{"formula": "BaCo₂O₅Y", "sg": "P1", "xc": "r2SCAN+U", "enthalpy of formation [eV atom⁻¹]": -2.38, "expt.": "BaCo2O5Y (P4/mmm): formation enthalpy -2044 kJ/mol (with 5.018 oxygen atoms per formula unit, at 298 K, by solution calorimetry)"}
{"formula": "CaI₄Pb", "sg": "C2/m", "xc": "r2SCAN+rVV10", "enthalpy of formation [eV atom⁻¹]": -1.29}
{"formula": "Ba₃O₉UY₂", "sg": "P-3m1", "xc": "r²SCAN", "enthalpy of formation [eV atom⁻¹]": -3.48}
{"formula": "BaInO₆Te", "sg": "P312", "xc": "r²SCAN", "enthalpy of formation [eV atom⁻¹]": -1.70}
{"formula": "CaK₄O₉Si₃", "sg": "Ama2", "xc": "r²SCAN", "enthalpy of formation [eV atom⁻¹]": -2.78}
{"formula": "HgI₆K₂Pb", "sg": "P1", "xc": "r2SCAN+rVV10", "enthalpy of formation [eV atom⁻¹]": -0.95}
{"formula": "Al₄Ru₅Ti", "sg": "P4/mmm", "xc": "r²SCAN", "enthalpy of formation [eV atom⁻¹]": -0.75}
{"formula": "BeRb₂Se₄Ti", "sg": "Fddd", "xc": "r2SCAN+rVV10", "enthalpy of formation [eV atom⁻¹]": -1.33}
{"formula": "In₄LiMnS₈", "sg": "Cm", "xc": "r²SCAN", "enthalpy of formation [eV atom⁻¹]": -0.88}
{"formula": "RaPd2S4", "sg": "P21/m", "xc": "r²SCAN", "enthalpy of formation [eV atom⁻¹]": -0.98}
{"formula": "Cu2AuSiSe4", "sg": "I-42m", "xc": "r²SCAN", "enthalpy of formation [eV atom⁻¹]": -0.27}
{"formula": "Br₇Cr₃S", "sg": "P3m1", "xc": "r2SCAN+U+rVV10", "enthalpy of formation [eV atom⁻¹]": -0.96}
{"formula": "As₂O₈Rb₃Sc", "sg": "P-3m1", "xc": "r²SCAN", "enthalpy of formation [eV atom⁻¹]": -2.17}
{"formula": "Br₂O₂SmTb", "sg": "P4mm", "xc": "r2SCAN+rVV10", "enthalpy of formation [eV atom⁻¹]": -3.27}
{"formula": "LaHfIr2Zn", "sg": "I-4m2", "xc": "r²SCAN", "enthalpy of formation [eV atom⁻¹]": -0.76}
{"formula": "UHIBr", "sg": "R3m", "xc": "r2SCAN+rVV10", "enthalpy of formation [eV atom⁻¹]": -1.20}